First-principles data

Within HSEsol, the (11-20) facet of InN (indium nitride) (3.6 Å film) is found to have a calculated smallest direct gap of 2.116 eV. In experiments on bulk InN (P63mc), the band gap is 0.7 eV (photoluminescence). an In2NP(100) slab [Pmn21, No. 31] (5.7 Å film) was studied in PBEsol, where its calculated smallest direct gap equals 0.929 eV. Within LDA, ScAlO3 [R3c] is found to have a calculated smallest direct gap of 4.875 eV. Mg5ZnO6 [P31m, No. 157] was studied in PBE, where its calculated smallest direct gap equals 2.926 eV. WO2 (tungsten dioxide) [P63/mmc, No. 194] was studied in rev-vdW-DF2, where its calculated smallest direct gap equals 1.523 eV. a Pb2STe(11-20) slab [R-3m, No. 166] (8.7 Å film) was studied in HSE06, where its calculated smallest direct gap equals 1.711 eV. The (11-20) facet of ZnSiN2 (zinc silicon nitride) [P3m1, No. 156] (7.7 Å film) was studied in HSE06@PBE, where its calculated smallest direct gap equals 2.459 eV. ilmenite-type magnesium metagermanate [R-3, No. 148] was studied in LDA, where its calculated smallest direct gap equals 4.296 eV. Experimentally, MgGeO3 (Pbca) has an optical gap of 5.68 eV (polycrystal, 295 K, diffuse reflectance). The (110) surface of RbNaF2 [P4/mmm] (7.9 Å film) was studied in HSE06@PBE, where its calculated smallest direct gap equals 6.330 eV. The (11-20) surface of CaPbTe2 [R-3m] (6.8 Å film) was studied in PBE0@PBE, where its calculated smallest direct gap equals 1.607 eV. hexagonal zinc selenide was studied in PBE, where its calculated smallest direct gap equals 1.438 eV. When it is measured, the band gap is 2.8 eV (wurtzite, 300 K, direct). A (100)-oriented film of BaHCl (barium hydride chloride) (about 9 Å thick) was studied in PBE0@PBE, where its calculated smallest direct gap equals 5.450 eV. Within HSE06, TiO2 (titanium dioxide) [Pnma, No. 62] is found to have a calculated smallest direct gap of 4.746 eV. Experimentally, TiO2 (anatase, I41/amd) has a smallest direct gap of 3.5 eV. Within HSE06, an orthorhombic dicalcium germanide(010) slab (7.2 Å film) is found to have a calculated smallest direct gap of 0.399 eV. an YAuGe(11-20) slab [P63mc, No. 186] (8.9 Å film) was studied in r²SCAN (remark: doubtful: the gap is so narrow that the bands may be crossed or inverted), where its calculated smallest direct gap equals 0.073 eV. The (010) surface of Ga2AlP2As [Imm2] (3.9 Å film) was studied in PBE0@PBE, where its calculated smallest direct gap equals 3.386 eV. Within HSE06, CdHgZnSe3 [P3m1] is found to have a calculated smallest direct gap of 0.971 eV. a Sn2GeSi(11-20) slab [R3m, No. 160] (4.3 Å film, hydrogen-capped) was studied in HSE06, where its calculated smallest direct gap equals 2.617 eV. Within PBEsol, the (010) facet of thenardite (sodium sulfate) [Fddd, No. 70] (12.2 Å film) is found to have a calculated smallest direct gap of 4.447 eV. a wurtzite copper(I) chloride(10-10) slab [P63mc, No. 186] (6.4 Å film) was studied in PBE, where its calculated smallest direct gap equals 1.367 eV. Experiment gives bulk CuCl (F-43m) a band gap of 3.4 eV (direct). Within PBEsol, the (001) facet of MgSnO3 (magnesium metastannate) [C2/m, No. 12] (6.0 Å film) is found to have a calculated smallest direct gap of 2.287 eV. Within HSE06@PBE, an isolated sheet of orthorhombic tin selenide [Pnma, No. 62] (4 layers) is found to have a calculated smallest direct gap of 1.331 eV. In the lab, bulk SnSe (orthorhombic layered Pmcn, Pnma) shows a smallest direct gap of 1.05 eV (300 K, polarised white-light reflection/transmission). Within HSE06@PBE, a Pb2SSe(110) slab [P4mm, No. 99] (9.2 Å film) is found to have a calculated smallest direct gap of 1.412 eV. In the lab, bulk PbS0.5Se0.5 (alloy, Fm-3m) shows a band gap of 0.33 eV (300 K). The (110) surface of HfSi2C3 [Cmc21] (5.0 Å film) was studied in HSEsol, where its calculated smallest direct gap equals 1.923 eV.